First-principles data

| crystal | space group | case | lab value | theory | remark | result |
|---|---|---|---|---|---|---|
| zinc-blende Sn$_{0.5}$Ge$_{0.5}$ | - | - | - | PET-OMat-S (machine-learned potential) | - | bulk modulus B$_{0}$ 43 GPa |
| ordered Sn$_{1.5}$Ge$_{1.5}$N$_{4}$ | R3 | - | - | GGA-PBE | without LO-TO splitting | maximum zone-center phonon frequency (no LO-TO splitting) 776 cm⁻¹ |
| ordered Sn$_{0.25}$Ge$_{0.75}$Se | Cm | under +2.25% shear between [001] and [010] | - | PET-OMat-S (machine-learned potential) | - | E$_{strain}$ 1.655 meV/atom; shear stress τ 0.914 GPa |
| fcc elemental gallium | - | - | Ga (Cmcm): volume = 18.63 Å³/atom (220 K, diffraction) | PBE+D3 | - | volume per atom 18.3 Å3/atom |
| As3 B5 N2 | Imm2 | under 4 GPa pressure | - | GFN1-xTB (tight binding) | - | volume per atom 9.9 Å3/atom |
| Co6 Ni1 Rh1 | Pm | - | - | TPSS | doubtful: it includes the strain energy of another functional's geometry | E$_{form}$ 0.05 eV/atom |
| GaInAsSb | R3m | - | - | LDA | - | lowest zone-centre optic mode frequency (negative when imaginary) 43.06 cm⁻¹ |
| Mg1 O6 Sn5 | P4mm | -1.5% (001) biaxial strain | - | PBE+D3(BJ) | doubtful: the gap is so narrow that the bands may be inverted | hole effective mass m$_{h}$* harmonically averaged over directions 1.137 m₀ |
| Al1 La2 O7 Ta1 | Cmmm | - | - | HSE06@PBE | - | calculated band gap E$_{g}$ 2.03 eV |
| Al6 Ni5 Pd1 | C2/m | -1.5% (010) biaxial strain | - | SCAN | - | DOS within ~0.4 eV of E$_{F}$ 0.397 states/eV per atom |
| Mo3 Re1 S8 | P$\bar{6}$m2 | under uniaxial strain of -3% in the [1$\bar{1}$00] direction | - | PBE+D3(BJ) | - | calculated band gap E$_{g}$ 0.00 eV |
| As3 Ga2 In1 | P3m1 | -0.8% (10$\bar{1}$0) biaxial strain | - | GGA-PBEsol | - | lowest zone-centre optic mode frequency (negative when imaginary) 40.52 cm⁻¹ |
| Ca1 Co2 Mg9 | P6/mmm | under uniaxial strain of +0.8% in the [1$\bar{1}$00] direction | - | GGA-PBEsol | - | DOS within ~0.4 eV of E$_{F}$ 0.717 states/eV per atom; E$_{strain}$ 0.181 meV/atom; longitudinal stress in uniaxial tension (+) or compression (−) 0.282 GPa |
| C1 Nb1 Si1 Ti1 | R3m | - | - | GGA-PBE | - | DOS within ~0.2 eV of E$_{F}$ 0.616 states/eV per atom; average Fermi velocity 4.063 10⁵ m/s |
| In | I4/mmm | +2.4% biaxial strain in the (001) plane | unstrained In (I4/mmm): volume = 25.49 Å³/atom (diffraction) | GGA-PBE | - | volume per atom 28.0 Å3/atom |
| Cd1 Pb1 S1 Te1 | R3m | - | - | PET-OMat-S (machine-learned potential) | - | G$_{Hill}$ 15.22 GPa; aggregate Young's modulus Y (VRH) 41.24 GPa; C$_{11}$ 72.90 GPa; C$_{12}$ 39.82 GPa; C$_{13}$ 35.57 GPa; C$_{33}$ 60.02 GPa |
| Pt1 S1 Se1 | C2/m | -2.4% (001) biaxial strain | - | PBE+D3(BJ) | - | length of lattice vector a 11.12 angstrom; b 3.587 angstrom; cell parameter along the c axis 6.404 angstrom; D$_{calc}$ 9.591 g/cm^3; average nearest-neighbor distance 2.422 angstrom; shortest Se nearest-neighbour distance 2.485 angstrom |
| TaMoB4 | P-6m2 | - | - | PET-OMat-S (machine-learned potential) | - | bulk modulus B$_{0}$ 287 GPa |
| MnP-type nickel monosilicide | Pnma | under uniaxial strain of -1.2% in the [001] direction | unstrained NiSi (Pnma): volume = 12.10 Å³/atom (diffraction) | PW91 | - | volume per atom 12.2 Å3/atom |
| CsPbCl$_{2}$Br perovskite | P4/mmm | - | - | revPBE | - | hole effective mass m$_{h}$* harmonically averaged over directions 0.183 m₀ |
| high quartz (silicon(IV) oxide) | - | -1% (11$\bar{2}$0) biaxial strain | unstrained SiO2 (P6222): volume = 13.23 Å³/atom (diffraction) | PET-MAD-S 1.6 (machine-learned potential) | - | volume per atom 13.5 Å3/atom |
| C1 Ge4 | C2/m | - | - | PET-OMat-S (machine-learned potential) | - | lowest zone-centre optic mode frequency (negative when imaginary) 64.18 cm⁻¹ |
| CoPt2Ni | I-4m2 | - | - | r²SCAN | - | DOS within ~0.2 eV of E$_{F}$ 0.940 states/eV per atom; average Fermi velocity 3.063 10⁵ m/s; spin polarization ratio near the Fermi energy -63.99 %; max. atomic spin moment m$_{s}$ 2.068 μ_B |
| cobalt(II) aluminate (CoAl$_{2}$O$_{4}$) | Fd$\bar{3}$m | under uniaxial strain of -3.6% in the [110] direction | - | r²SCAN | doubtful | hole effective mass m$_{h}$* harmonically averaged over directions 4.279 m₀ |